hexagonal Ge$_3$C (P$\bar{6}$m2), neutral missing Ge atom (site 3 of 3), supercell of 32 atoms, under germanium-rich conditions
functional: LAK
remark: doubtful: it includes the strain energy of another functional's geometry
E$_{form}$: -0.25 eV

MoWS2Te2 (P3m1), neutral Te vacancy (next to 3 Mo), 24-atom cell, from the pure elements
functional: DFT-PBE
remark: doubtful: it includes the strain energy of another functional's geometry
E$_{form}$: 1.42 eV

triclinic Sn$_2$S$_3$Se (P$\bar{1}$), neutral Se self-interstitial, 24-atom simulation cell
functional: PBE+D3(BJ)
maximum atomic displacement in the host lattice: 2.063 Å

rutile stannic oxide (P4$_2$/mnm), (100) surface, 4.8 Å thick film
functional: DFT-PBEsol
calculated energy gap: 1.75 eV
measured: bulk SnO2 (P42/mnm): band gap = 3.6 eV (bulk)

orthorhombic GaAlAsSb (Pmm2)
functional: DFT (r2SCAN)
a: 4.182 Å
cell length b: 4.186 Å
c-axis lattice parameter: 5.923 Å

trigonal Hg$_2$SeTe (P3m1), (11$\bar{2}$0) surface, 6.6 Å thick film
functional: DFT (LDA)
CBM depth below vacuum: 4.44 eV

bcc tantalum metal
functional: PET-OMat-S (machine-learned potential)
atomic volume: 18.2 Å3/atom
measured: volume = 18.06 Å³/atom (diffraction)

beta-lead monoxide
functional: rev-vdW-DF2
calculated energy gap: 2.04 eV
measured: band gap = 2.8 eV (massicot)